Relaxed structures from a DFT study of Ge on Se's site in Sb2Se3 (Pnma)

They can include metastable forms and reference structures, such as a clean host or a free molecule. Learned potentials proposed many of the starting structures, and made any amorphous part.

A periodic cell (GeSb24Se35, charge +2), relaxed in r2SCAN+rVV10 with forces of up to 0.10 eV/Å left:
60
Lattice="0 0 -11.609 0 -11.9659 0 -12.0115 0 0" pbc="T T T"
Sb -4.303 -8.877 -11.199
Sb -4.215 -4.92 -11.218
Sb -4.27 -0.919 -11.224
Se -10.53 -5.073 -10.915
Se -10.424 -1.004 -10.941
Se -10.451 -9.129 -10.829
Se -6.684 -4.85 -10.164
Sb -0.017 -11.065 -10.113
Se -6.678 -8.953 -10.087
Se -6.623 -0.929 -10.095
Sb -11.738 -7.082 -9.563
Sb -11.708 -3.012 -9.643
Se -3.4 -10.902 -9.41
Se -3.453 -2.93 -9.398
Se -3.543 -6.92 -9.344
Sb -5.712 -10.875 -8.152
Se -9.533 -7.071 -8.013
Se -9.524 -2.997 -8.043
Sb -5.654 -2.993 -7.931
Sb -5.694 -6.959 -7.745
Se -0.661 -5.011 -7.309
Se -0.561 -9.056 -7.227
Se -0.601 -0.983 -7.227
Se -8.54 -11.103 -6.847
Se -4.456 -0.948 -6.587
Se -4.635 -8.974 -6.422
Sb -10.248 -5.031 -6.376
Se -4.496 -4.948 -6.435
Sb -10.303 -8.863 -5.974
Sb -10.335 -1.221 -6.008
Sb -1.774 -10.972 -5.442
Sb -1.81 -6.97 -5.374
Sb -1.794 -3.005 -5.354
Se -7.603 -6.987 -5.19
Se -7.543 -3.067 -5.207
Ge -7.528 -11.268 -4.619
Se -11.446 -6.937 -4.259
Sb -5.821 -1.293 -4.334
Se -11.479 -11.004 -4.223
Se -11.454 -3.106 -4.191
Sb -6.353 -5.036 -3.893
Sb -6.343 -8.938 -3.827
Se -2.546 -8.978 -3.56
Se -2.553 -5.016 -3.54
Se -2.478 -1.016 -3.549
Se -8.724 -0.425 -2.759
Se -8.57 -8.811 -2.263
Se -8.529 -4.948 -2.224
Sb -0.362 -8.898 -2.092
Sb -0.244 -1.078 -2.13
Sb -0.419 -5.002 -1.877
Se -5.372 -10.906 -1.561
Se -5.311 -2.968 -1.478
Se -5.367 -6.905 -1.429
Se -1.539 -10.983 -0.755
Sb -7.821 -10.9 -0.678
Se -1.592 -7.01 -0.573
Se -1.537 -2.967 -0.594
Sb -7.789 -6.919 -0.481
Sb -7.628 -3.077 -0.385

A periodic cell (GeSb24Se35, charge +1, atomic moments summing to 0.6 μB), relaxed in r2SCAN+rVV10:
60
Lattice="0 0 -11.609 0 -11.9659 0 -12.0115 0 0" pbc="T T T"
Sb -4.232 -1.141 -11.268
Sb -4.238 -9.094 -11.23
Sb -4.228 -5.125 -11.215
Se -10.396 -0.918 -10.951
Se -10.431 -8.868 -10.913
Se -10.42 -4.892 -10.944
Se -6.673 -5.018 -10.184
Se -6.6 -1.136 -10.144
Se -6.578 -9.09 -10.03
Sb -11.576 -10.885 -9.584
Sb -11.641 -6.871 -9.58
Sb -11.594 -2.886 -9.581
Se -3.437 -11.107 -9.382
Se -3.416 -3.116 -9.402
Se -3.471 -7.059 -9.349
Sb -5.675 -11.019 -8.081
Se -9.408 -10.853 -7.973
Se -9.476 -6.85 -8.017
Se -9.442 -2.856 -7.993
Sb -5.598 -3.171 -7.917
Sb -5.61 -7.111 -7.763
Se -0.625 -8.843 -7.29
Se -0.608 -4.843 -7.252
Se -0.61 -0.855 -7.263
Se -4.439 -1.125 -6.547
Se -4.595 -9.155 -6.428
Se -4.43 -5.1 -6.411
Sb -10.27 -8.81 -6.212
Sb -10.235 -4.862 -6.216
Sb -10.221 -0.832 -6.193
Sb -1.73 -10.788 -5.339
Sb -1.72 -6.789 -5.328
Sb -1.679 -2.8 -5.312
Se -7.548 -7.212 -5.176
Se -7.491 -3.298 -5.159
Ge -7.836 -11.655 -4.54
Se -11.353 -10.837 -4.293
Se -11.34 -6.85 -4.291
Se -11.308 -2.842 -4.251
Sb -5.847 -1.451 -4.317
Sb -6.265 -5.272 -3.908
Sb -6.494 -9.251 -3.784
Se -2.499 -8.834 -3.525
Se -2.457 -4.841 -3.515
Se -2.435 -0.829 -3.507
Se -8.604 -0.781 -2.445
Se -8.462 -5.156 -2.256
Se -8.604 -9.042 -2.19
Sb -0.343 -8.819 -1.945
Sb -0.291 -4.831 -1.945
Sb -0.25 -0.835 -1.938
Se -5.345 -11.053 -1.456
Se -5.345 -7.156 -1.459
Se -5.271 -3.132 -1.512
Se -1.47 -10.807 -0.56
Se -1.499 -6.812 -0.585
Se -1.458 -2.83 -0.59
Sb -7.768 -11.091 -0.468
Sb -7.767 -7.095 -0.474
Sb -7.63 -3.203 -0.46

A periodic cell (GeSb24Se35), relaxed in r2SCAN+rVV10:
60
Lattice="0 0 -11.609 0 -11.9659 0 -12.0115 0 0" pbc="T T T"
Sb -4.222 -8.915 -11.175
Sb -4.211 -4.938 -11.204
Sb -4.266 -0.993 -11.171
Se -10.419 -9.034 -10.997
Se -10.467 -5.055 -10.974
Se -10.481 -1.064 -10.959
Se -6.59 -8.946 -10.077
Se -6.664 -5.038 -10.137
Se -6.615 -0.954 -10.015
Sb -11.627 -11.001 -9.643
Sb -11.621 -7.055 -9.609
Sb -11.669 -3.052 -9.604
Se -3.456 -10.954 -9.327
Se -3.419 -6.947 -9.341
Se -3.511 -2.994 -9.3
Se -9.477 -10.995 -8.027
Sb -5.685 -10.894 -7.993
Se -9.471 -7.02 -8.041
Se -9.509 -3.023 -8.044
Sb -5.599 -6.906 -7.816
Sb -5.672 -2.917 -7.717
Se -0.659 -8.996 -7.293
Se -0.633 -5.019 -7.296
Se -0.653 -1.012 -7.317
Se -4.44 -8.911 -6.495
Se -4.47 -4.925 -6.363
Se -4.653 -0.889 -6.365
Sb -10.261 -5.017 -6.256
Sb -10.254 -9.05 -6.216
Sb -10.286 -1.013 -6.227
Sb -1.777 -10.966 -5.426
Sb -1.727 -6.998 -5.359
Sb -1.762 -3 -5.362
Se -7.544 -6.918 -5.177
Se -7.597 -2.987 -5.147
Ge -7.986 -10.75 -4.8
Se -11.407 -11.001 -4.367
Se -11.365 -7.007 -4.286
Se -11.385 -3.007 -4.32
Sb -6.141 -8.922 -4.154
Sb -6.345 -4.947 -3.875
Sb -6.434 -0.911 -3.848
Se -2.487 -8.998 -3.565
Se -2.527 -1.001 -3.572
Se -2.5 -4.991 -3.547
Se -8.531 -9.422 -2.655
Se -8.498 -4.955 -2.183
Se -8.565 -1.066 -2.184
Sb -0.329 -8.973 -1.98
Sb -0.336 -4.978 -1.996
Sb -0.386 -0.996 -1.987
Se -5.304 -10.98 -1.467
Se -5.271 -6.934 -1.435
Se -5.338 -2.973 -1.383
Sb -7.743 -10.98 -0.576
Se -1.541 -10.952 -0.615
Se -1.513 -6.973 -0.633
Se -1.546 -2.981 -0.62
Sb -7.761 -2.973 -0.417
Sb -7.604 -6.827 -0.332

A periodic cell (GeSb24Se35, charge -1, atomic moments summing to 0.5 μB), relaxed in r2SCAN+rVV10:
60
Lattice="0 0 -11.609 0 -11.9659 0 -12.0115 0 0" pbc="T T T"
Sb -4.312 -4.811 -11.187
Sb -4.276 -8.83 -11.128
Sb -4.283 -0.828 -11.113
Se -10.541 -9.126 -10.979
Se -10.524 -5.135 -10.978
Se -10.563 -1.134 -10.972
Se -6.655 -8.846 -10.048
Se -6.669 -4.854 -10.046
Se -6.664 -0.859 -10.028
Sb -11.776 -11.102 -9.615
Sb -11.679 -7.126 -9.582
Sb -11.72 -3.143 -9.62
Se -3.466 -10.847 -9.32
Se -3.465 -6.848 -9.328
Se -3.478 -2.849 -9.299
Se -9.574 -11.099 -8.085
Se -9.493 -7.118 -8.061
Se -9.539 -3.121 -8.08
Sb -5.735 -10.804 -7.757
Sb -5.631 -6.811 -7.798
Sb -5.658 -2.845 -7.789
Se -0.653 -9.09 -7.299
Se -0.65 -5.105 -7.3
Se -0.667 -1.11 -7.318
Se -4.486 -8.813 -6.422
Se -4.504 -4.825 -6.37
Se -4.551 -0.82 -6.38
Sb -10.274 -5.158 -6.252
Sb -10.28 -1.158 -6.264
Sb -10.214 -9.201 -6.227
Sb -1.746 -11.081 -5.403
Ge -7.654 -10.844 -5.381
Sb -1.728 -7.125 -5.387
Sb -1.768 -3.107 -5.354
Se -7.586 -6.875 -5.166
Se -7.645 -2.963 -5.181
Se -11.355 -11.092 -4.346
Se -11.361 -7.09 -4.312
Se -11.379 -3.104 -4.332
Sb -6.366 -8.922 -3.93
Sb -6.513 -0.884 -3.911
Sb -6.416 -4.898 -3.841
Se -2.5 -9.083 -3.582
Se -2.517 -5.086 -3.567
Se -2.523 -1.089 -3.575
Se -8.527 -8.886 -2.26
Se -8.57 -4.87 -2.207
Se -8.61 -0.858 -2.22
Sb -0.35 -9.039 -1.98
Sb -0.36 -5.058 -1.999
Sb -0.369 -1.072 -1.985
Se -5.364 -10.854 -1.451
Se -5.351 -6.821 -1.408
Se -5.382 -2.87 -1.414
Se -1.582 -11.03 -0.664
Se -1.559 -7.047 -0.65
Se -1.573 -3.053 -0.649
Sb -7.759 -10.825 -0.444
Sb -7.753 -6.868 -0.436
Sb -7.768 -2.867 -0.404

A periodic cell (GeSb24Se35), relaxed in r2SCAN+rVV10:
60
Lattice="0 0 -11.609 0 -11.9659 0 -12.0115 0 0" pbc="T T T"
Sb -4.261 -8.946 -11.194
Sb -4.238 -4.998 -11.225
Sb -4.244 -1.023 -11.236
Se -10.47 -4.99 -10.963
Se -10.421 -1.006 -10.964
Se -10.46 -8.96 -10.925
Se -6.671 -4.904 -10.163
Se -6.61 -1.032 -10.118
Se -6.599 -8.977 -10.009
Sb -11.617 -10.981 -9.613
Sb -11.68 -6.966 -9.599
Sb -11.628 -2.971 -9.593
Se -3.463 -11.001 -9.356
Se -3.428 -2.999 -9.363
Se -3.493 -6.964 -9.319
Se -9.459 -10.942 -7.987
Sb -5.694 -10.934 -8.046
Se -9.513 -6.944 -8.032
Se -9.482 -2.966 -8.031
Sb -5.615 -3.054 -7.891
Sb -5.655 -7.009 -7.765
Se -0.644 -8.937 -7.292
Se -0.644 -4.93 -7.27
Se -0.676 -0.948 -7.288
Se -4.499 -1.005 -6.487
Se -4.612 -9.039 -6.423
Se -4.463 -5 -6.392
Sb -10.279 -8.926 -6.213
Sb -10.261 -4.954 -6.248
Sb -10.263 -0.918 -6.194
Sb -1.769 -10.909 -5.393
Sb -1.756 -6.904 -5.346
Sb -1.734 -2.908 -5.336
Se -7.585 -7.129 -5.173
Se -7.562 -3.191 -5.185
Ge -7.994 -11.418 -4.663
Se -11.391 -10.925 -4.338
Se -11.382 -6.942 -4.306
Se -11.375 -2.949 -4.259
Sb -6.043 -1.235 -4.278
Sb -6.321 -5.162 -3.945
Sb -6.44 -9.203 -3.827
Se -2.527 -8.928 -3.548
Se -2.499 -4.939 -3.529
Se -2.477 -0.918 -3.532
Se -8.585 -0.674 -2.475
Se -8.567 -8.944 -2.206
Se -8.484 -5.05 -2.24
Sb -0.379 -8.898 -1.966
Sb -0.328 -4.907 -1.974
Sb -0.296 -0.922 -1.977
Se -5.26 -3.049 -1.48
Se -5.352 -10.955 -1.445
Se -5.341 -7.004 -1.405
Se -1.513 -10.895 -0.587
Se -1.534 -6.902 -0.602
Se -1.502 -2.907 -0.618
Sb -7.791 -10.993 -0.513
Sb -7.775 -6.995 -0.47
Sb -7.62 -3.094 -0.449

A periodic cell (GeSb24Se35, charge +2), relaxed in r2SCAN+rVV10:
60
Lattice="0 0 -11.609 0 -11.9659 0 -12.0115 0 0" pbc="T T T"
Sb -4.305 -5.116 -11.195
Sb -4.291 -1.179 -11.241
Sb -4.232 -8.97 -11.1
Se -10.478 -8.85 -10.987
Se -10.496 -4.866 -10.996
Se -10.485 -0.884 -11.01
Se -6.734 -5.058 -10.177
Se -6.651 -9.082 -10.113
Se -6.69 -1.116 -10.148
Sb -11.633 -10.832 -9.633
Sb -11.691 -6.845 -9.647
Sb -11.675 -2.885 -9.612
Se -3.516 -11.06 -9.367
Se -3.508 -3.123 -9.427
Se -3.545 -7.069 -9.322
Se -9.539 -6.834 -8.057
Se -9.515 -2.834 -8.052
Sb -5.752 -10.976 -8.036
Se -9.467 -10.827 -8.032
Sb -5.722 -3.149 -7.931
Sb -5.774 -7.081 -7.711
Se -0.689 -8.811 -7.334
Se -0.65 -4.812 -7.308
Se -0.608 -0.837 -7.28
Se -4.448 -1.09 -6.667
Se -4.503 -5.103 -6.494
Se -4.637 -9.106 -6.442
Sb -10.338 -8.803 -6.258
Sb -10.279 -4.836 -6.253
Sb -10.252 -0.847 -6.229
Sb -1.762 -10.727 -5.39
Sb -1.773 -6.76 -5.37
Sb -1.7 -2.774 -5.363
Se -7.597 -7.211 -5.231
Se -7.493 -3.164 -5.163
Se -11.419 -10.799 -4.301
Se -11.4 -6.816 -4.329
Se -11.353 -2.836 -4.291
Sb -5.231 -2.012 -4.272
Sb -6.435 -5.225 -3.924
Sb -6.355 -9.055 -3.691
Ge -6.73 -11.883 -3.592
Se -2.553 -8.794 -3.572
Se -2.536 -4.814 -3.568
Se -2.492 -0.768 -3.561
Se -8.61 -9.068 -2.277
Se -8.591 -5.116 -2.297
Se -8.544 -0.935 -2.342
Sb -0.39 -8.797 -1.998
Sb -0.383 -4.807 -2.006
Sb -0.322 -0.801 -1.902
Se -5.483 -11.133 -1.538
Se -5.411 -7.113 -1.52
Se -5.38 -3.131 -1.48
Se -1.549 -10.773 -0.596
Se -1.565 -6.795 -0.627
Se -1.557 -2.796 -0.628
Sb -7.841 -7.079 -0.532
Sb -7.781 -3.129 -0.483
Sb -7.884 -11.08 -0.361

A periodic cell (GeSb24Se35, charge +4), relaxed in r2SCAN+rVV10 with forces of up to 0.11 eV/Å left:
60
Lattice="0 0 -11.609 0 -11.9659 0 -12.0115 0 0" pbc="T T T"
Sb -4.169 -8.805 -11.157
Sb -4.161 -0.996 -11.126
Se -10.523 -5.105 -10.968
Se -10.435 -1.061 -10.983
Se -10.413 -9.147 -10.916
Sb -4.194 -4.937 -10.813
Sb -11.988 -11.079 -10.175
Se -6.645 -8.838 -10.237
Se -6.741 -4.904 -10.173
Se -6.637 -1.001 -10.218
Sb -11.687 -3.06 -9.651
Sb -11.681 -7.13 -9.591
Se -3.292 -10.919 -9.527
Se -3.554 -6.967 -9.187
Se -3.569 -2.883 -9.164
Sb -5.796 -10.87 -8.508
Se -9.494 -3.029 -8.063
Se -9.482 -7.114 -8.034
Sb -5.907 -6.959 -7.565
Sb -5.933 -2.866 -7.603
Se -0.613 -5.061 -7.36
Se -0.488 -9.113 -7.274
Se -0.58 -1 -7.311
Se -8.249 -10.922 -7.035
Se -4.686 -9.142 -6.583
Se -4.818 -0.629 -6.508
Sb -10.195 -5.066 -6.401
Se -4.587 -4.891 -6.447
Sb -10.328 -1.245 -6.051
Sb -10.248 -8.884 -5.973
Sb -1.71 -11.029 -5.498
Sb -1.758 -7.025 -5.454
Sb -1.787 -3.055 -5.473
Ge -6.446 -10.837 -5.441
Se -7.501 -7.045 -5.133
Se -7.515 -2.921 -5.116
Se -11.411 -3.092 -4.36
Se -11.419 -6.952 -4.311
Se -11.421 -11.038 -4.247
Sb -6.355 -4.969 -3.913
Se -2.489 -5.034 -3.651
Se -2.55 -1.085 -3.651
Se -2.554 -9.008 -3.635
Sb -6.167 -8.767 -3.351
Sb -6.197 -1.148 -3.39
Se -8.532 -8.947 -2.307
Se -8.608 -4.949 -2.337
Se -8.562 -0.888 -2.341
Sb -0.368 -8.933 -2.171
Sb -0.368 -1.138 -2.148
Sb -0.44 -5.025 -1.884
Se -5.451 -3.001 -1.617
Se -5.352 -10.92 -1.517
Se -5.379 -6.82 -1.522
Se -1.531 -11.013 -0.814
Se -1.579 -7.03 -0.618
Se -1.594 -3.007 -0.6
Sb -7.781 -10.913 -0.469
Sb -7.817 -6.803 -0.47
Sb -7.855 -3.028 -0.539

A periodic cell (GeSb24Se35, charge +1, atomic moments summing to 0.6 μB), relaxed in r2SCAN+rVV10:
60
Lattice="0 0 -11.609 0 -11.9659 0 -12.0115 0 0" pbc="T T T"
Sb -4.222 -8.883 -11.287
Sb -4.27 -0.966 -11.181
Sb -4.271 -4.932 -11.097
Se -10.417 -9.019 -10.967
Se -10.473 -5.04 -10.953
Se -10.483 -1.074 -10.929
Se -6.606 -8.877 -10.2
Se -6.697 -4.968 -10.095
Se -6.654 -0.944 -10.079
Sb -11.6 -11.016 -9.587
Sb -11.641 -7.043 -9.616
Sb -11.696 -3.041 -9.592
Se -3.42 -10.926 -9.43
Se -3.454 -6.917 -9.362
Se -3.527 -2.888 -9.238
Sb -5.688 -10.69 -8.158
Se -9.44 -10.995 -7.988
Se -9.506 -7.013 -8.006
Se -9.522 -3.035 -8.013
Sb -5.629 -6.848 -7.785
Sb -5.783 -2.883 -7.83
Se -0.622 -1.004 -7.304
Se -0.619 -9 -7.234
Se -0.666 -5.008 -7.249
Se -4.42 -8.867 -6.562
Se -4.516 -4.863 -6.408
Se -4.919 -0.629 -6.339
Sb -10.263 -8.969 -6.186
Sb -10.298 -5.014 -6.2
Sb -10.271 -1.042 -6.224
Ge -7.091 -11.395 -5.486
Sb -1.751 -10.982 -5.308
Sb -1.749 -6.997 -5.335
Sb -1.769 -3.025 -5.34
Se -7.496 -7.071 -5.226
Se -7.6 -3.136 -5.134
Se -11.379 -7.005 -4.275
Se -11.404 -3.005 -4.296
Se -11.391 -11.007 -4.245
Sb -6.159 -9.086 -4.068
Sb -6.305 -5.095 -3.918
Sb -6.561 -1.255 -3.595
Se -2.489 -8.995 -3.516
Se -2.506 -4.987 -3.534
Se -2.572 -1.013 -3.519
Se -8.413 -9.04 -2.433
Se -8.525 -4.993 -2.288
Se -8.699 -0.992 -2.164
Sb -0.412 -0.991 -1.963
Sb -0.307 -8.968 -1.949
Sb -0.349 -4.958 -1.931
Se -5.33 -10.964 -1.489
Se -5.278 -6.901 -1.491
Se -5.398 -3 -1.444
Se -1.514 -10.934 -0.58
Sb -7.743 -6.996 -0.63
Se -1.52 -6.964 -0.603
Se -1.572 -2.989 -0.57
Sb -7.74 -10.884 -0.496
Sb -7.786 -3.058 -0.378

A periodic cell (GeSb24Se35, charge +3, atomic moments summing to 0.6 μB), relaxed in r2SCAN+rVV10:
60
Lattice="0 0 -11.609 0 -11.9659 0 -12.0115 0 0" pbc="T T T"
Sb -4.227 -8.804 -11.302
Sb -4.244 -0.905 -11.21
Sb -4.243 -4.88 -11.023
Se -10.496 -5.103 -10.918
Se -10.457 -1.054 -10.904
Se -10.389 -9.177 -10.849
Se -6.63 -8.793 -10.254
Sb -12.006 -11.076 -10.101
Se -6.624 -0.845 -10.088
Se -6.681 -4.891 -10.017
Sb -11.657 -7.136 -9.566
Sb -11.719 -3.07 -9.63
Se -3.347 -10.868 -9.49
Se -3.458 -6.909 -9.343
Se -3.518 -2.812 -9.237
Sb -5.691 -10.67 -8.326
Se -9.478 -7.114 -7.997
Se -9.519 -3.061 -8.035
Sb -5.832 -2.874 -7.915
Sb -5.659 -6.833 -7.783
Se -0.629 -5.071 -7.308
Se -0.561 -1.019 -7.277
Se -8.476 -11.049 -7.19
Se -0.499 -9.098 -7.201
Se -4.494 -8.843 -6.53
Se -4.557 -4.822 -6.451
Se -5.018 -0.448 -6.388
Sb -10.222 -5.075 -6.345
Sb -10.303 -1.246 -6.065
Sb -10.235 -8.917 -5.961
Sb -1.727 -11.046 -5.413
Sb -1.752 -7.042 -5.412
Sb -1.78 -3.088 -5.41
Ge -6.992 -11.281 -5.299
Se -7.51 -6.977 -5.229
Se -7.588 -3.02 -5.138
Se -11.401 -6.991 -4.257
Se -11.413 -3.091 -4.305
Se -11.413 -11.066 -4.201
Sb -6.134 -8.921 -4.028
Sb -6.311 -4.998 -3.932
Se -2.478 -9.032 -3.567
Se -2.493 -5.041 -3.583
Se -2.562 -1.094 -3.584
Sb -6.462 -1.26 -3.49
Se -8.444 -8.964 -2.434
Se -8.553 -4.927 -2.307
Se -8.668 -0.963 -2.177
Sb -0.279 -8.947 -2.123
Sb -0.374 -1.135 -2.109
Sb -0.394 -5.022 -1.864
Se -5.33 -10.918 -1.562
Se -5.307 -6.806 -1.508
Se -5.415 -3.008 -1.414
Se -1.516 -10.998 -0.754
Sb -7.775 -6.96 -0.672
Se -1.523 -7.042 -0.605
Se -1.585 -3.03 -0.561
Sb -7.728 -10.84 -0.522
Sb -7.814 -3.07 -0.407

A periodic cell (GeSb48Se71, charge +1, atomic moments summing to 0.6 μB), relaxed in r2SCAN+rVV10:
120
Lattice="0 11.9659 11.609 0 11.9659 -11.609 -12.0115 0 11.609" pbc="T T T"
Se -0.637 10.969 -7.305
Se -0.644 14.946 -7.326
Sb -1.721 8.985 -5.362
Sb -1.767 12.958 -5.399
Sb -6.329 10.886 -3.845
Se -2.511 6.968 -3.567
Se -2.517 10.962 -3.569
Se -2.543 14.937 -3.574
Se -8.522 10.903 -2.276
Sb -0.373 2.97 -2.024
Sb -0.336 6.959 -2.014
Sb -0.329 10.96 -2.001
Sb -0.396 14.936 -1.979
Sb -0.382 18.921 -1.984
Se -5.348 8.92 -1.5
Se -5.354 12.914 -1.507
Se -5.368 16.846 -1.499
Se -1.515 4.976 -0.638
Se -1.507 8.958 -0.647
Se -1.552 12.937 -0.626
Se -1.573 16.926 -0.619
Se -1.544 20.923 -0.631
Sb -7.757 8.91 -0.504
Sb -7.752 12.896 -0.498
Sb -4.187 6.861 0.441
Sb -4.241 10.925 0.353
Sb -4.275 15.002 0.433
Sb -4.281 18.951 0.386
Se -10.456 10.95 0.613
Se -6.604 10.929 1.482
Se -6.644 14.894 1.539
Se -6.564 6.952 1.55
Sb -11.612 12.954 1.964
Se -3.419 4.91 2.238
Se -3.425 8.948 2.213
Se -3.485 12.931 2.235
Se -3.503 20.86 2.232
Se -3.576 16.957 2.264
Sb -5.747 12.979 3.506
Sb -5.637 8.822 3.636
Se -9.479 8.976 3.559
Se -9.448 12.955 3.577
Se -9.484 16.939 3.55
Sb -5.608 4.882 3.737
Sb -5.66 20.896 3.828
Sb -5.714 16.93 3.902
Se -0.649 6.965 4.299
Se -0.644 10.941 4.3
Se -0.654 14.935 4.278
Se -0.641 18.937 4.292
Se -4.455 10.931 5.025
Se -4.471 6.903 5.146
Se -4.464 2.882 5.153
Se -4.663 14.884 5.182
Se -4.472 18.908 5.207
Se -4.457 22.847 5.166
Sb -10.272 6.959 5.332
Sb -10.255 10.999 5.374
Sb -10.288 14.986 5.358
Sb -10.282 18.935 5.358
Sb -1.762 4.975 6.225
Sb -1.745 8.95 6.225
Sb -1.755 12.945 6.225
Sb -1.761 16.944 6.234
Se -7.55 4.848 6.373
Se -7.55 8.781 6.399
Se -7.544 20.868 6.437
Se -7.592 16.892 6.451
Ge -7.816 12.46 7.014
Sb -5.883 10.617 7.238
Se -11.384 4.965 7.271
Se -11.349 8.977 7.3
Se -11.4 12.955 7.273
Se -11.389 16.932 7.276
Sb -6.307 6.811 7.65
Sb -6.336 2.87 7.705
Sb -6.48 14.841 7.807
Sb -6.36 18.868 7.779
Se -2.539 6.956 8.04
Se -2.507 10.969 8.043
Se -2.547 14.943 8.035
Se -8.656 11.352 9.055
Se -8.54 2.882 9.268
Se -8.494 6.874 9.294
Se -8.589 15.025 9.437
Se -8.533 18.891 9.374
Sb -0.348 10.948 9.623
Se -5.322 8.904 10.098
Se -5.375 12.928 10.13
Se -5.349 16.905 10.152
Sb -7.819 4.904 10.987
Se -1.518 12.951 10.989
Sb -7.808 12.928 11.074
Sb -7.647 8.824 11.21
Sb -7.724 16.907 11.226
Sb -4.276 10.902 12.021
Sb -4.267 14.823 11.987
Se -10.445 2.976 12.219
Se -10.441 6.961 12.206
Se -10.447 10.948 12.195
Se -10.5 14.947 12.237
Se -10.496 18.934 12.236
Se -6.743 6.964 12.975
Se -6.669 10.882 13.059
Se -6.615 14.902 13.133
Sb -11.631 4.971 13.564
Sb -11.623 8.962 13.554
Sb -11.647 12.931 13.566
Sb -11.684 16.942 13.602
Sb -11.648 20.936 13.605
Se -3.477 12.865 13.838
Se -9.486 12.931 15.148
Se -9.5 16.932 15.147
Se -9.473 8.953 15.154
Sb -5.643 12.881 15.394
Sb -10.294 14.929 16.947
Sb -10.273 10.948 16.95
Se -7.549 12.855 18.009
Se -11.382 8.949 18.906
Se -11.387 12.949 18.887

A periodic cell (GeSb48Se71, charge -2), relaxed in r2SCAN+rVV10:
120
Lattice="0 11.9659 11.609 0 11.9659 -11.609 -12.0115 0 11.609" pbc="T T T"
Se -0.647 10.981 -7.306
Se -0.646 14.954 -7.301
Sb -1.745 9.007 -5.374
Sb -1.751 12.969 -5.437
Sb -6.392 10.965 -3.762
Se -2.507 10.987 -3.568
Se -2.504 14.949 -3.571
Se -2.537 7.005 -3.549
Se -8.562 10.974 -2.217
Sb -0.378 3.002 -1.991
Sb -0.366 6.99 -1.979
Sb -0.338 10.961 -1.989
Sb -0.335 14.967 -1.989
Sb -0.367 18.937 -1.987
Se -5.403 8.957 -1.524
Se -5.384 12.976 -1.497
Se -1.509 12.967 -0.651
Se -1.56 5.003 -0.63
Se -1.55 9 -0.634
Se -1.548 16.933 -0.637
Se -1.558 20.932 -0.63
Sb -7.727 9.02 -0.379
Sb -7.737 12.968 -0.403
Sb -4.296 6.981 0.421
Sb -4.298 18.982 0.412
Se -10.523 10.984 0.637
Sb -4.211 11.059 0.564
Sb -4.207 14.902 0.571
Se -6.666 10.98 1.49
Se -6.666 14.969 1.489
Se -6.642 7.028 1.552
Sb -11.746 12.975 1.983
Se -3.485 5.022 2.265
Se -3.459 9.031 2.294
Se -3.425 12.975 2.262
Se -3.453 16.925 2.295
Se -3.484 20.934 2.263
Se -9.489 8.977 3.545
Se -9.546 12.967 3.525
Se -9.485 16.956 3.547
Sb -5.641 5.02 3.825
Sb -5.638 9.004 3.821
Sb -5.632 16.955 3.82
Sb -5.642 20.942 3.821
Sb -6.019 12.978 4.219
Se -0.645 6.986 4.31
Se -0.658 10.974 4.32
Se -0.658 14.964 4.321
Se -0.647 18.95 4.308
Se -4.493 3.019 5.207
Se -4.481 7.016 5.204
Se -4.499 11.018 5.207
Se -4.497 14.934 5.21
Se -4.478 18.94 5.202
Se -4.495 22.934 5.21
Sb -10.271 7.01 5.358
Sb -10.223 11.028 5.392
Sb -10.217 14.885 5.404
Sb -10.268 18.916 5.356
Sb -1.746 4.958 6.228
Sb -1.768 8.963 6.274
Sb -1.761 12.969 6.255
Sb -1.764 16.972 6.27
Se -7.6 8.98 6.409
Ge -7.763 12.982 6.356
Se -7.595 16.965 6.408
Se -7.559 1.009 6.466
Se -7.567 5.014 6.47
Se -7.567 20.934 6.467
Se -11.356 12.967 7.239
Se -11.391 4.999 7.315
Se -11.369 8.982 7.286
Se -11.373 16.954 7.286
Sb -6.444 11.019 7.676
Sb -6.432 14.93 7.681
Sb -6.39 3.007 7.845
Sb -6.42 7.004 7.83
Sb -6.418 18.94 7.825
Se -2.54 6.967 8.059
Se -2.557 10.971 8.062
Se -2.553 14.969 8.061
Se -8.553 3.008 9.399
Se -8.575 7.027 9.393
Se -8.539 10.982 9.397
Se -8.537 14.963 9.394
Se -8.57 18.921 9.392
Sb -0.382 10.963 9.615
Se -5.401 5.024 10.091
Se -5.365 8.977 10.215
Se -5.361 12.976 10.18
Se -5.364 16.98 10.215
Se -1.572 12.969 10.964
Sb -7.723 4.958 11.238
Sb -7.783 8.98 11.185
Sb -7.759 12.973 11.181
Sb -7.781 16.956 11.184
Sb -4.288 11.005 12.074
Sb -4.291 14.961 12.068
Se -10.521 2.993 12.246
Se -10.507 6.993 12.245
Se -10.504 18.949 12.245
Se -10.509 10.981 12.252
Se -10.509 14.962 12.25
Se -6.639 6.958 13.164
Se -6.651 10.977 13.165
Se -6.651 14.974 13.165
Sb -11.666 4.995 13.632
Sb -11.676 8.984 13.61
Sb -11.727 12.975 13.597
Sb -11.675 16.965 13.609
Sb -11.671 20.951 13.623
Se -3.483 12.981 13.9
Se -9.498 8.99 15.166
Se -9.523 12.97 15.166
Se -9.499 16.945 15.167
Sb -5.659 12.978 15.445
Sb -10.282 10.976 16.972
Sb -10.281 14.955 16.976
Se -11.393 8.973 18.924
Se -11.388 12.968 18.926
